Simulation summary

Compound; Symmetry; Case; Functional; Remark; Result; expt.
HfBa3F10; Pmmm, orthorhombic; -; DFT-PBE; -; heat of formation -3.77 eV atom⁻¹; -
MnRbSb; P4/nmm, tetragonal; using the CsMnSb cell parameters; DFT-PBEsol; -; "mean distance to the closest neighbouring atom 3.012 Å; average distance from the Rb site to its 18 nearest neighbors 4.135 Å"; -
InGaPAs; R3m, rhombohedral; -; DFT-r2SCAN; -; average volume per atom 24.3 Å3/atom; -
Cu2CsI3; Cmcm, orthorhombic; ε_biax = +1.5% in the (010) plane; DFT-r2SCAN; -; "a 11.60 Å; unit cell dimension b 13.63 Å; lattice parameter c 5.594 Å; crystal density 4.812 g cm⁻³; mean distance to the closest neighbouring atom 2.837 Å; minimum first-shell distance around Cs 3.911 Å"; "Cu2CsI3 (Cmcm): a = 10.548, b = 13.172, c = 6.097 Å (diffraction, on the paper's own axes); unstrained Cu2CsI3 (Cmcm): density 5.01 g/cm³ (single crystal)"
vysotskite (PdS); P42/m; at 3 GPa; HSE03; -; calculated direct band gap 0.879 eV; PdS (P42/m) at ambient pressure: band gap 1.6 eV
RePb2LiO6; Fm-3m, cubic; -; DFT-PBEsol; -; conduction-band effective mass 0.67 mₑ; -
TlCsHBr; P4mm, tetragonal; -; DFT-PBE; -; conduction-band effective mass 0.38 mₑ; -
CdPbSSe; P3m1, trigonal; under uniaxial strain of +1% in the [11-20] direction; DFT-PBEsol; -; average volume per atom 24.6 Å3/atom; -
WMoC; P3m1; -3% uniaxial strain along [1-100]; DFT-PBEsol; -; average volume per atom 12.1 Å3/atom; -
rutile GeO2; P42/mnm; started as rutile; rigid-ion Morse (force field); -; average volume per atom 9.4 Å3/atom; volume 9.21 Å³/atom (diffraction)
Ga2InAlO6; P-3m1, trigonal; -; DFT-PBEsol; -; bulk elastic modulus 198 GPa; -
AuAgZn2; Fm-3m; on the lattice of AuCuZn2; DFT-PBE; -; "electronic density of states near the Fermi level (within about 0.2 eV) 0.229 states/eV per atom; mean magnitude of the group velocity on the Fermi surface 14.52 10⁵ m/s"; -
NiPtCo2Si4; Pm, monoclinic; at 4.5 GPa; DFT-PBEsol; -; average volume per atom 12.2 Å3/atom; -
HfGeW2O10; Pmm2, orthorhombic; ε_biax = -2% in the (001) plane; DFT-PBEsol; doubtful: the gap is so narrow that the bands may be crossed or inverted; calculated VBM–CBM gap 0.05 eV; -
high-temperature clinoenstatite (MgSiO3); C2/c; -2% uniaxial strain along [001]; PET-MAD-S 1.6 (machine-learned potential); -; "strain-induced change in total energy 2.490 meV per atom; applied uniaxial stress (σ > 0 for tension) -3.607 GPa"; -
AlIn2As2Sb; Imm2, orthorhombic; -; DFT-PBEsol; -; "a 4.300 Å; unit cell dimension b 4.330 Å; lattice parameter c 18.27 Å; crystal density 5.156 g cm⁻³; mean distance to the closest neighbouring atom 2.598 Å; minimum first-shell distance around Sb 2.644 Å"; -
orthorhombic gadolinium scandate; -; under uniaxial strain of +1.6% in the [010] direction; DFT-PBEsol; -; "orientationally averaged effective hole mass (harmonic average) 1.041 mₑ; largest local magnetic moment (spin contribution) 6.782 μB; strain-induced change in total energy 1.513 meV per atom; applied uniaxial stress (σ > 0 for tension) 2.632 GPa"; -
VWSeTe3; P3m1, trigonal; (0001) in-plane biaxial strain of +2.4%, no out-of-plane cell relaxation; DFT-r2SCAN; -; calculated VBM–CBM gap 0.00 eV; -
ZrNiSi2; Pmn21; +1.6% biaxial strain in the (001) plane, other dimensions held; DFT-PBE; -; "mean distance to the closest neighbouring atom 2.491 Å; minimum first-shell distance around Si 2.397 Å; d_max from Si to its first coordination shell 2.998 Å"; -
In4Se3S; Pm-3m, cubic; under uniaxial strain of -1.5% in the [111] direction; DFT (LDA); -; "electronic density of states near the Fermi level (within about 0.2 eV) 0.505 states/eV per atom; strain-induced change in total energy 0.438 meV per atom; applied uniaxial stress (σ > 0 for tension) -0.498 GPa"; -
ZnCd3Se2Te2; P3m1, trigonal; -; DFT-r2SCAN; -; "elastic constant C13 32.49 GPa; elastic constant C33 85.56 GPa; elastic constant C44 12.67 GPa; ν_H 0.354; polycrystalline longitudinal sound velocity 3.434 km s⁻¹; transverse wave speed c_T in a polycrystalline solid 1.634 km s⁻¹"; -
GaAgCoSb; Pmn2_1, orthorhombic; -; DFT-PBEsol; doubtful: it includes the strain energy of another functional's geometry; heat of formation 0.04 eV atom⁻¹; -
SnSi3; R3m, rhombohedral; under uniaxial strain of +1.5% in the [11-20] direction; DFT-PBEsol; -; wavenumber of the lowest-lying optical phonon at the Brillouin zone centre (negative if imaginary) 72.11 1/cm; -
L12 Ni3Fe; Pm-3m, cubic; under uniaxial strain of +0.5% in the [001] direction; SevenNet-0 (machine-learned potential); -; "strain-induced change in total energy 0.077 meV per atom; applied uniaxial stress (σ > 0 for tension) 0.459 GPa"; -